Simulation summary

crystal  symmetry  case  method  remark  result  expt.
Hf2TiCN2  P3m1  P substituting for C, 1 in 4  PBEsol  -  density of states within about 0.4 eV of the Fermi level 0.293 states/eV per atom  -
HZO (HfZrO4)  Pc  V_Zr^{0} center, supercell size: 24 atoms  PBEsol  doubtful  net spin moment of the cell 4 μB; largest spin moment on one atom 0.783 μB  -
Ca2WMoO8  I-4  -  RPBE  doubtful  electron effective mass 4.01 electron masses  -
indium gallium selenide (InGaSe2)  P-6m2  Si_Ga center, 1 out of 8  PBE+D3(BJ)  -  lattice constant a 3.915 Å; lattice constant c 16.11 Å; mean distance from the doped site to its 4 nearest neighbours 2.399 Å; change in volume per atom 0.039 %  -
IrPd2Ni5Si8  Pm  -  PBEsol  -  density of states within about 0.4 eV of the Fermi level 0.306 states/eV per atom  -
alpha-LiFeO2-type lithium indium oxide  -  -  HSE03  -  computed widest gap near the Fermi level 3.145 eV; computed gap between filled and empty levels 3.145 eV  optical gap 4.0 eV (from a Tauc plot, at an unstated temperature, by diffuse reflectance, on a powder)
W2S3Te  Pmn2_1  free-standing 2D crystal, 1L  r2SCAN+D3(BJ)  -  cleavage energy 0.47 J/m²  -
hafnium aluminum nitride (Hf4AlN3)  P6_3/mmc  V_Al^{0} center, relative to the pure elements, supercell of 48 atoms  MACE-MPA-0 (machine-learned potential)  -  formation energy 2.26 eV  -